{"formula": "α-lithium aluminate", "case": "+1.5% biaxial strain parallel to (0001), zero out-of-plane strain", "xc": "GW (G0W0@PBE)", "calculated band gap [eV]": 8.76}
{"formula": "NbO2F", "sg": "Amm2", "xc": "optB88-vdW", "calculated band gap [eV]": 1.98, "measured": "NbO2F (alloy, Pm-3m): band gap 3.2 eV"}
{"formula": "perovskite rubidium manganese fluoride", "xc": "PBEsol", "calculated band gap [eV]": 2.62}
{"formula": "RhCo2", "sg": "C2/m, #12", "case": "-3% strain along the [010] axis, no transverse cell relaxation", "xc": "LDA", "calculated band gap [eV]": 0.00}
{"formula": "Zn3InAlO6", "sg": "R3m, #160", "case": "-1% biaxial strain parallel to (0001)", "xc": "LDA", "calculated band gap [eV]": 1.26}
{"formula": "Zr2NbCN2", "sg": "Cm", "case": "Cm order with 56% unlike pairs", "xc": "r2SCAN", "calculated band gap [eV]": 0.00}
{"formula": "Sn2S3Te", "sg": "R-3m, #166", "xc": "PBE+D3(BJ)", "remark": "doubtful: so small a gap may close between the k-points", "calculated band gap [eV]": 0.04}
{"formula": "wurtzite CdS", "sg": "P63mc", "xc": "HSE06", "calculated band gap [eV]": 2.23, "measured": "band gap 2.5 eV (298 K)"}
{"formula": "SiGe", "sg": "Pm", "case": "+1.6% uniaxial strain along [010]", "xc": "PBE", "calculated band gap [eV]": 0.16, "measured": "Si0.5Ge0.5 (alloy, amorphous): optical gap 1.45 eV (film, hydrogenated a-Si,Ge:H, about 50 at.% Ge, glow discharge, Tauc plot)"}
{"formula": "6H-silicon carbide", "sg": "P6_3mc, #186", "case": "initially P63mc", "xc": "GW (G0W0@PBEsol)", "calculated band gap [eV]": 2.92, "measured": "band gap 2.86 eV (6H, 300 K)"}
{"formula": "zinc silicate-II", "xc": "HSE06@PBE", "calculated band gap [eV]": 4.69, "measured": "Zn2SiO4 (willemite, R-3): band gap 5.4 eV"}
{"formula": "AlGa4As5", "sg": "I-4", "xc": "GW (G0W0@PBE)", "calculated band gap [eV]": 1.56, "measured": "Al0.2Ga0.8As (alloy, F-43m): band gap 1.7 eV (film, host layers of quantum well solar cell)"}
{"formula": "Cd2Sn2AsP3", "sg": "Cm, #8", "xc": "r2SCAN", "calculated band gap [eV]": 0.00}
{"formula": "EuPd2Sn2", "sg": "P4/nmm, #129", "case": "+1.5% biaxial strain parallel to (100), zero out-of-plane strain", "xc": "PBEsol", "calculated band gap [eV]": 0.00}
{"formula": "MgZn2S3", "sg": "Imm2, #44", "xc": "mBJ", "calculated band gap [eV]": 4.26}
{"formula": "Ag2GaAlO4", "sg": "C2/m, #12", "case": "under 5 GPa pressure", "xc": "PBE+D3(BJ)", "calculated band gap [eV]": 0.45}